DFT results

| Formula | Symmetry | System | Functional | Theoretical smallest direct gap [eV] | expt. |
|---|---|---|---|---|---|
| pyrochlore Lu2Ge2O7 | Fd-3m | - | PBEsol+D3 | 3.609 | - |
| monoclinic InS3Sb | C2/m | +1% (100) biaxial strain | DD-RSH-CAM | 1.924 | - |
| 3R-tungsten diselenide | R3m | (0001) biaxial strain, ε∥ = +1%, ε⊥ = 0 | RS-DDH | 1.873 | unstrained WSe2 (P63/mmc): smallest direct gap 1.62 eV (300 K, piezoreflectance) |
| SnSi2 | I-4m2 | +2% biaxial strain in the (001) plane, other dimensions held | GW (G₀W₀@r²SCAN) | 0.810 | - |